DFT results

crystal; space group; theory; volume [Å³/atom]; experimental value
BaPbO2; Fdd2; DFT-r2SCAN; 20.0; -
Ge4Ir6As4S9; Cmc21; DFT-PBEsol; 16.8; -
Ca2C (calcium carbide); Pnma; DFT-r2SCAN; 19.1; -
Pt-Au compound PtAu; P63/mmc; DFT-PBEsol; 16.0; -
Ta2WSi6; C222; rev-vdW-DF2; 14.2; -
Mn2NbGe (manganese niobium germanide); I4/mmm; DFT-r2SCAN; 15.2; -
Rb-In compound Rb3In8; I4/mmm; r²SCAN+rVV10; 33.0; -
niobium arsenide; P-6m2; DFT-r2SCAN; 17.6; NbAs (I41md): volume = 17.39 Å³/atom (diffraction)
SmZrF7 (samarium zirconium fluoride); P21/c; DFT-r2SCAN; 15.8; SmZrF7 (P21): volume = 15.87 Å³/atom (diffraction)
CsCaSb (cesium calcium antimonide); P63/mmc; r²SCAN+rVV10; 44.9; -
Zr4P4S; I4/m; DFT-r2SCAN; 20.0; -
LiGeSbTe3; Cm; r²SCAN+rVV10; 27.8; -
Ni-Cd-In compound Ni2CdIn8; Cmmm; DFT-r2SCAN; 25.0; -
rhombohedral potassium iodate; -; r²SCAN+rVV10; 17.2; KIO3 (P1): volume = 17.78 Å³/atom (diffraction)
Ag4IBr4Cl; Cm; DFT-r2SCAN; 26.8; -
Hg5Re2O10 (mercury rhenium oxide); P21/c; r²SCAN+rVV10; 17.1; -
BaCd2I6; Pmmn; r²SCAN+rVV10; 42.7; -
Ra2AgBi; Fm-3m; DFT-r2SCAN; 40.4; -
LiAs3O4Cl2; P1; DFT-r2SCAN; 16.6; -
NbCO4; Cmmm; r²SCAN+D4; 15.2; -
PdP4S5; Cm; r²SCAN+rVV10; 23.7; -
Ge2P2S6; Pc; r²SCAN+rVV10; 22.8; -
Nb-Ga compound Nb3Ga2; P4/mbm; r²SCAN+rVV10; 16.6; volume = 16.77 Å³/atom (diffraction)
monoclinic potassium hexachlorotellurate; -; r²SCAN+rVV10; 28.4; K2TeCl6 (Fm-3m): volume = 28.96 Å³/atom (diffraction)